First-principles data

[DFT (PBEsol)] trigonal TaTi2SiC4 [P3m1]: elastic constant C33 = 236.6 GPa, elastic constant C44 = 59.70 GPa, Poisson's ratio (Hill average) = 0.343, longitudinal speed of sound in a polycrystal = 6.846 km/s, transverse speed of sound in a polycrystal = 3.349 km/s, elastic Debye temperature = 483.1 K
[rVV10] beta-indium monoselenide, uniaxial strain ε = +1% along [11-20] (remark: without LO-TO splitting): top optical phonon = 210 cm⁻¹ [lab value: unstrained InSe (P63/mmc): highest zone-centre phonon 226.7 cm⁻¹ (single crystal, Raman)]
[optB88-vdW] trigonal W3MoSe2Te6 [P3m1]: computed smallest direct gap = 0.322 eV
[DFT (r2SCAN)] hexagonal TaW2VP4 [P-6m2]: energy of formation = -0.70 eV per atom
[DFT (r2SCAN)] ZnCd4SSe4 [Imm2], +4.5% shear strain between [100] and [010]: lowest optical phonon at the zone centre (negative if imaginary) = 34.01 cm⁻¹
[evGW0@r2SCAN] MgCd3Te4 [P3m1]: computed smallest direct gap = 2.145 eV
[hybrid DFT (HSE06)] scheelite-type yttrium orthovanadate: computed smallest direct gap = 4.344 eV [lab value: YVO4 (I41/amd): band gap 3.8 eV]
[r2SCAN+D3(BJ)] orthorhombic In2AlBAs4 [Amm2], at a pressure of 2 GPa: computed band gap = 0.00 eV
[DFT (r2SCAN)] tetragonal ScLa2Y [I-4m2]: energy of formation = 0.08 eV per atom
[DFT-LDA] tetragonal Sc2Zr2Ag [I4/mmm]: density of states within about 0.2 eV of the Fermi level = 1.337 states/eV per atom
[DFT-LDA] Ti3Pt [Pm-3n], at 1.5 GPa: density of states within about 0.2 eV of the Fermi level = 1.172 states/eV per atom
[DFT (PBEsol)] orthorhombic Hf2GeTiO8 [Cmm2]: lowest optical phonon at the zone centre (negative if imaginary) = 76.42 cm⁻¹, mean electronic relative permittivity = 5.423, long-wavelength refractive index (mean over directions) = 2.329
[hybrid DFT (HSE06)] monoclinic Sc6Bi2PS3 [C2/m]: energy of formation = -1.51 eV per atom
[DFT (r2SCAN)] orthorhombic Be2TeO [Cmmm]: density = 4.659 g/cm³, mean distance to the nearest neighbour = 1.884 Å, lattice constant a = 7.489 Å, lattice constant b = 9.006 Å, lattice constant c = 3.416 Å, mean distance from O to its 4 nearest neighbours = 1.756 Å
[DFT (r2SCAN)] trigonal NaLi2InP2 [P-3m1]: lowest optical phonon at the zone centre (negative if imaginary) = 27.51 cm⁻¹
[B1WC] monoclinic CdHgZn2Se4 [Cm], uniaxial strain ε = +1% along [100]: computed band gap = 1.19 eV